{"compound": "AgCr4MnSe8", "space_group": "No. 216", "method": "PET-OMat-S (machine-learned potential)", "ΔH_f [eV per atom]": -0.5}
{"compound": "fcc Ni", "method": "OFR2", "electronic DOS in a window of about ±0.2 eV centered on the Fermi energy [states/eV per atom]": 1.478, "mean Fermi velocity ⟨v_F⟩ [10⁵ m/s]": 3.040, "spin polarization near the Fermi level [%]": -78.31, "largest local spin magnetic moment μ_spin [Bohr magnetons]": 0.678, "observed": "ordered moment = 0.6 μB (for Ni, reduced to saturation at 0 K)"}
{"compound": "Hf3ZrPd4Ge4", "space_group": "Cm", "system": "+1% uniaxial strain along [100], other dimensions held", "method": "PBEsol", "electronic DOS in a window of about ±0.4 eV centered on the Fermi energy [states/eV per atom]": 0.268, "strain energy per atom [meV/atom]": 1.128, "applied uniaxial stress (σ > 0 for tension) [GPa]": 2.129}
{"compound": "Au4Ag3CdIn", "space_group": "No. 2", "system": "P-1 chemical order, 67% hetero-pairs", "method": "HSEsol", "remark": "doubtful: it includes the strain energy of another functional's geometry", "ΔE relative to the Cm configuration [meV/atom]": -0.777}
{"compound": "LaMnGe", "space_group": "No. 59", "system": "↑↑↓↓ spin order", "method": "HSE06", "calculated band gap [eV]": 0.0}
{"compound": "Ni2Cu4Al9", "space_group": "No. 164", "method": "LAK", "electronic DOS in a window of about ±0.4 eV centered on the Fermi energy [states/eV per atom]": 0.214}
{"compound": "Cd5Se4Te", "space_group": "R3m", "system": "+1% biaxial strain in the (11-20) plane, other dimensions held", "method": "Stillinger-Weber (force field)", "strain energy per atom [meV/atom]": 2.148, "average in-plane stress (tensile positive) [GPa]": 1.172}
{"compound": "AgCuNiSn", "space_group": "No. 47", "system": "at the lattice parameters of AgCuPdSn", "method": "r²SCAN+rVV10", "total magnetic moment per atom [μ_B/atom]": 0.0}
{"compound": "La4Os4AlGa", "space_group": "No. 5", "method": "HSEsol", "electronic DOS in a window of about ±0.2 eV centered on the Fermi energy [states/eV per atom]": 0.600}
{"compound": "GaSb", "space_group": "No. 205", "method": "optPBE-vdW", "isotropic Poisson ratio (VRH)": 0.244, "Vickers hardness predicted by an empirical model [GPa]": 3.866, "v_L (polycrystal) [km s⁻¹]": 3.647, "transverse sound velocity v_t of the polycrystalline aggregate [km s⁻¹]": 2.123, "elastic-constant Debye temperature T_D [K]": 230.9, "observed": "GaSb (F-43m): microindentation hardness = 4.48 GPa, longitudinal speed of sound = 4.26 km/s (298 K), transverse speed of sound = 2.52 km/s, Debye temperature = 265 K (bulk value); GaSb (sphalerite, F-43m): Poisson's ratio = 0.3"}
{"compound": "CoPt3", "space_group": "No. 221", "system": "uniaxial strain ε = +1% along [001]", "method": "WC", "total magnetic moment per atom [μ_B/atom]": 0.7, "observed": "unstrained Co0.25Pt0.75 (Pm-3m): saturation moment per atom = 0.7 μB"}
{"compound": "MnP-type MoAs", "system": "+2% equibiaxial strain in (001)", "method": "HSE06", "calculated band gap [eV]": 0.0}
{"compound": "BaIr2Tl5", "space_group": "Immm", "system": "at 1.5 GPa", "method": "PET-MAD-S 1.6 (machine-learned potential)", "V/N [Å^3/atom]": 25}
{"compound": "SiBr3", "space_group": "R-3", "system": "on the lattice of SiI3", "method": "PET-OMat-S+D3(BJ) (machine-learned potential)", "C11 [GPa]": 2.14, "C12 [GPa]": 0.26, "C13 [GPa]": -0.61, "C33 [GPa]": 7.69, "C44 [GPa]": -0.69}
{"compound": "Mn3Hg3S4Te2", "space_group": "No. 156", "method": "MACE-MPA-0 (machine-learned potential)", "wavenumber of the lowest-lying optical phonon at the Brillouin zone centre (negative if imaginary) [1/cm]": 17.06}
{"compound": "Ag2HgZrS2Te2", "space_group": "No. 5", "method": "r2SCAN", "Zr-site bond length averaged over the 2 nearest neighbours [Å]": 2.407}
{"compound": "NaBrF6", "space_group": "R-3m", "method": "PBEsol", "calculated min. direct gap [eV]": 3.781}
{"compound": "As3Se3O", "space_group": "P63/m", "method": "r2SCAN", "V/N [Å^3/atom]": 22}
{"compound": "MnFe2Ni", "space_group": "P4/mmm", "method": "PBEsol", "remark": "doubtful", "a-axis length [Å]": 2.442, "unit-cell parameter c [Å]": 7.042, "density [g/cm³]": 8.912, "nearest-neighbor distance averaged over all atoms [Å]": 2.442}
{"compound": "AuBi", "space_group": "P63/mmc", "method": "r²SCAN-L", "V/N [Å^3/atom]": 26}
{"compound": "Mg3SeTe2", "space_group": "P-3m1", "method": "r2SCAN", "transverse sound velocity v_t of the polycrystalline aggregate [km s⁻¹]": 2.810, "elastic-constant Debye temperature T_D [K]": 319.9}
{"compound": "tetragonal Sr3Ru2O7", "system": "-1.6% equibiaxial strain in (001)", "method": "PBEsol", "remark": "doubtful", "V/N [Å^3/atom]": 13, "observed": "unstrained Sr3Ru2O7 (I4/mmm): volume = 12.96 Å³/atom (diffraction)"}
{"compound": "K4CdAs2", "space_group": "No. 166", "method": "LDA", "hole conductivity effective mass (directional harmonic mean) [m_e]": 1.883}
{"compound": "Hg3Mg3SSe5", "space_group": "No. 156", "method": "TASK", "hole conductivity effective mass (directional harmonic mean) [m_e]": 0.339}